We ran PET-OMat-S (machine-learned potential) on Pd2CoFe2 [I4mm] and found that its cell volume per atom is 13.2 Å^3/atom.

We ran GFN1-xTB (tight binding) on ordered WS0.25Se1.75 [P3m1] (-2.4% biaxial strain in the (0001) plane) and found that its cell volume per atom is 17.8 Å^3/atom.

Experiment gives FeNi (P4/mmm) a volume of 11.49 Å³/atom (diffraction). We ran EAM (force field) on FeNi [P4mm] (started as P4mm) and found that its cell volume per atom is 10.6 Å^3/atom.

We ran PBEsol on SnZn [Pbca] and found that its cell volume per atom is 22.6 Å^3/atom.

We ran PBE+D3(BJ) on AlB6N7 [Fmm2] (at 2 GPa) and found that its cell volume per atom is 9.0 Å^3/atom.

We ran PBE on HgPbS2 [P3m1] and found that its cell volume per atom is 31.3 Å^3/atom.

Experimentally, unstrained SnO2 (P42/mnm) has a volume of 11.91 Å³/atom (diffraction). We ran PBEsol on rutile SnO2 [P4_2/mnm] (+3% uniaxial strain along [001]) and found that its cell volume per atom is 12.3 Å^3/atom.

We ran r²SCAN on Ba2BiNbO6 [Amm2] and found that its cell volume per atom is 16.9 Å^3/atom.

When In2Ga3AlAs6 [Cm] (+2% uniaxial strain along [100]) is calculated with PET-OMat-S (machine-learned potential), the cell volume per atom is 25.9 Å^3/atom.

When zinc-blende SiGe [F-43m] (-0.75% biaxial strain in the (001) plane) is calculated with SevenNet-0 (machine-learned potential), the cell volume per atom is 21.8 Å^3/atom.

When SnGeSi [Imm2] (+2% uniaxial strain along [100]) is calculated with GFN1-xTB (tight binding), the cell volume per atom is 26.1 Å^3/atom.

We ran PBEsol on In3AlSb4 [Pmm2] (-1.5% biaxial strain in the (100) plane) and found that its cell volume per atom is 32.2 Å^3/atom.

When PbGeSSe [R3m] is calculated with PBE, the cell volume per atom is 25.3 Å^3/atom.

When Pb2HfBa3O9 [P4/mmm] is calculated with PBE, the cell volume per atom is 15.9 Å^3/atom.

When RuMo [P-6m2] (-1.2% biaxial strain in the (0001) plane) is calculated with PBEsol, the cell volume per atom is 14.1 Å^3/atom.

When ordered Hg0.25Zn0.75Se0.5Te0.5 [Pmm2] (+1.5% uniaxial strain along [100]) is calculated with PET-MAD-S 1.6+D3(BJ) (machine-learned potential), the cell volume per atom is 26.8 Å^3/atom.